According to MACE-MPA-0 (machine-learned potential), Co7CuNi2 (space group P3m1) has a GH of 88.20 GPa, an E_Hill of 229.7 GPa, a c11 of 329.4 GPa, a c12 of 152.9 GPa, a c13 of 102.8 GPa and a c33 of 366.8 GPa.
According to MACE-MPA-0 (machine-learned potential), Al3S4 (space group C2/m) has an atomic volume of 17.2 A^3/atom.
According to HSE06, elemental tin (space group Cmcm) ((001) in-plane biaxial strain of -1.5%) has an atomic volume of 37.1 A^3/atom. Experiment gives unstrained Sn (I41/amd) a volume of 27.06 Å³/atom (298 K, diffraction).
According to OFR2, La2PtPd (space group Pmc2_1) has a density of states within about 0.2 eV of the Fermi energy of 0.665 states/eV per atom.
According to PBEsol, YScCu2O4 (space group P-3m1) has a heat of formation of -2.41 eV/atom.
At the rev-vdW-DF2 level, WPd2Au (space group R-3m) shows a density of states within about 0.2 eV of the Fermi energy of 0.817 states/eV per atom and an avg. Fermi velocity vF of 4.651 10⁵ m/s.
At the PBEsol level, VFeCoAu (space group Pmmm) (remark: doubtful) shows a bulk elastic modulus of 200 GPa.
At the r2SCAN level, CuPt-ordered Ga2PAs (under 1 GPa pressure) shows a me* of 0.15 m_e.
At the EAM (force field) level, Co3Ag2Cu2 (space group Cm) (under 15 GPa pressure) shows an atomic volume of 12.1 A^3/atom.
According to MS0, BaVAsO6 (space group P-31m) has a heat of formation of -2.35 eV/atom.
According to PBEsol+DMFT, V2Al5Fe (space group Cmmm) (under 5 GPa pressure) has a largest long-lived d-shell local moment in the paramagnetic state of 2.037 μB and a largest unscreened (instantaneous) d-shell local moment of 2.414 μB.
At the r2SCAN level, CeFe3B2 (space group P6/mmm) (remark: doubtful: it relaxed to a cell whose proportions differ from the given one's by over 8%) shows a heat of formation of -0.16 eV/atom.
According to r2SCAN, AlSnSb (space group P-3m1) has an atomic volume of 32.0 A^3/atom.
At the HSE06 level, Mn6ZnSiN2 (space group P4/mmm) shows a calculated electronic band gap of 0.00 eV.
At the PBEsol level, VCo2Si3 (space group R3m) shows a density of states within about 0.2 eV of the Fermi energy of 0.461 states/eV per atom.
According to vdW-DF-cx, BaNiO3-type barium titanium selenide (uniaxial strain ∥ [0001]: +2%) has a density of states within about 0.2 eV of the Fermi energy of 0.322 states/eV per atom.
According to PBEsol, CoPt2Cu3 (space group Pmmm) ((001) in-plane biaxial strain of +1%) has an atomic volume of 12.7 A^3/atom.
At the r2SCAN level, Al2TaC2 (space group Immm) (at 1.5 GPa) shows a density of states within about 0.2 eV of the Fermi energy of 0.345 states/eV per atom.
At the evGW0@PBEsol level, Ge2Bi2Te5 (space group Cm) (+1.6% biaxial strain in the (100) plane, other dimensions held) shows a calculated minimum direct band gap of 0.600 eV.
At the r2SCAN+SOC level, Ti2GaC (space group R3m) (uniaxial strain ∥ [1-100]: +2%) shows a density of states within about 0.2 eV of the Fermi energy of 0.296 states/eV per atom and an avg. Fermi velocity vF of 4.760 10⁵ m/s.
At the HSE06 level, Fe4Co6NiPd5 (space group P-1) shows a calculated electronic band gap of 0.00 eV.
At the PET-OMat-S (machine-learned potential) level, tetragonal dizinc titanate ((001) in-plane biaxial strain of -1.5%) shows an atomic volume of 11.1 A^3/atom. In experiments on unstrained Zn2TiO4 (P4322), the volume is 10.81 Å³/atom (diffraction).
According to PBEsol, RbKCu2C4 (space group P-4m2) (remark: doubtful) has a hole eff. mass (directional harmonic avg.) of 1.107 m_e.
At the LDA level, Ca3P2 (space group P63/mmc) shows an energy at which optical absorption first reaches 10 per micrometre of 2.159 eV, a reflectance at 589 nm of 31.11 %, an index of refraction n for 589 nm light of 3.478, a 589 nm extinction coefficient of 0.376, an index of refraction n for 193 nm light of 1.164 and a 193 nm extinction coefficient of 1.527.